Simulation summary

r2SCAN0 run on orthorhombic BaV2O6·H2O in P212121 finished: B_0 = 35 GPa
PBE0 run on cyanospinel dipotassium tetracyanozincate finished: unit-cell edge length a = 12.627 Å; vs lab value: a = 12.57 Å (H1_1 (spinel type), diffraction)
BLYP run on delafossite CuInO2 in R-3m finished: mean atomic volume = 14.8 Å3/atom; vs lab value: volume = 13.60 Å³/atom (diffraction)
r2SCAN meta-GGA run on wurtzite aluminium nitride in P63mc, on the r2SCAN+D4 structure finished: optical permittivity ε_opt = 4.19; vs lab value: electronic permittivity = 4.6